First-principles data

Nb4Ru8Li3In in Pm-3m; optPBE-vdW; E_form -0.14 eV/atom
CmPd3 in Pm-3m, cubic, neutral point defect Va(Cm), 32-atom supercell, Cm-rich conditions; PBEsol (remark: doubtful); defect formation energy 5.81 eV
Cu5Rh2(001) surface in C2/c, monoclinic, 10.0 Å thick layer; LDA; work function Φ 4.49 eV
dysprosium oxyfluoride in R-3m, rhombohedral; PBEsol; net spin moment 1.67 μB/atom
Al3Mn(100) surface in P42/mnm, tetragonal, 15.5 Å thick layer; r2SCAN; calculated VBM–CBM gap 0.00 eV [experiment: bulk Al3Mn (phase not stated): band gap = 0 eV (metallic, no gap)]
CoNiB in Fdd2, (010) surface, 4.6 Å film; HSEsol; calculated VBM–CBM gap 0.00 eV
Zr3HfS6Se2 in P2/m, monoclinic, substitutional vanadium impurity at the Zr site (site 3 of 3), substituted fraction x = 1/6; HSE06+D3(BJ); total spin moment m_s of the cell 1 μB; largest single-site spin moment (m_max) 1.616 μB
Ti5Pt5Ge3Si2 in Imm2, neutral Pt-on-Si antisite, 30-atom cell; PBEsol (remark: doubtful: the moment doesn't fit the electron count, so bands are partly filled on this k-mesh); total spin moment m_s of the cell 0.702 μB; largest single-site spin moment (m_max) 0.088 μB
Ni3SrGe2(10-10) surface in P63/mmc, hexagonal, 10.4 Å thick layer; PBEsol; work function Φ 4.30 eV
CoMnB2 in Pmc21, orthorhombic, neutral point defect Mn(Co), relative to the pure elements, supercell of 32 atoms; BEEF-vdW (remark: doubtful: it includes the strain energy of another functional's geometry); defect formation energy -0.44 eV
wurtz-stannite copper zinc silicon sulfide, point defect Ta(Zn), substituted fraction x = 1/4; r2SCAN; total spin moment m_s of the cell 1 μB; largest single-site spin moment (m_max) 0.544 μB
Zr2S in P-3m1, trigonal, point defect Te(S), substituted fraction x = 1/9; PBEsol; near-Fermi-level density of states (DOS, window half-width ≈ 0.4 eV) 0.581 states/eV per atom
Sn3Ge5C2(010) surface in Imm2, orthorhombic, 7.7 Å thick layer; r2SCAN; work function Φ 4.46 eV
lanthanum diselenide in C2/m, monoclinic; EV93; calculated largest energy gap near the Fermi level 1.518 eV; calculated E_LUMO − E_HOMO 1.518 eV [experiment: LaSe2 (P21/c): band gap = 1.06 eV (film, optical transmission)]
FeTa5 in C2/m, monoclinic; HSE06; cell volume per atom 17.2 Å³/atom
PdP2S6 in C2, monoclinic, ultrathin sheet, layer count 3; r2SCAN; IP 6.36 eV
MgBePb2P4 in I-4; r2SCAN; C33 99.42 GPa; C44 44.11 GPa; Hill-averaged Poisson ratio 0.270; v_L (polycrystal) 4.597 km/s; speed of sound (shear waves, polycrystal) 2.582 km/s; θ_D from the mean sound velocity 298.5 K
GaRuMg2(10-10) surface in P63/mmc, hexagonal, 3.7 Å thick layer; r2SCAN; near-Fermi-level density of states (DOS, window half-width ≈ 0.2 eV) 0.370 states/eV per atom
In4NP3 in P3m1, neutral P vacancy (site 3 of 3), 32-atom cell, from the pure elements; HSE06 (remark: doubtful: it includes the strain energy of another functional's geometry); defect formation energy 2.10 eV
SnSe2 in R-3m, sheet, 3 layers; LDA; IP 6.22 eV
Ga3Ir2Sc3 in P31m, trigonal, neutral point defect Ir(i), periodic cell with 24 atoms; HSE12s; near-Fermi-level density of states (DOS, window half-width ≈ 0.4 eV) 0.492 states/eV per atom
NiPt3, (100)-oriented film, film thickness ~8 Å; HSE06; near-Fermi-level density of states (DOS, window half-width ≈ 0.2 eV) 0.447 states/eV per atom; spin polarisation near the Fermi level -31.18 %; largest single-site spin moment (m_max) 1.474 μB
Y6MoSb2 in P-62m, (10-10) surface, 21.0 Å film; r2SCAN; average distance from each atom to its closest neighbor 3.079 angstrom; slab thickness d between the centres of the outermost atoms 19.28 angstrom; shortest interatomic distance 2.909 angstrom
Pb2CaTe3, (010)-oriented film, thickness ~10 Å, Ba replacing the outermost Ca atoms; HSE06; EA 2.85 eV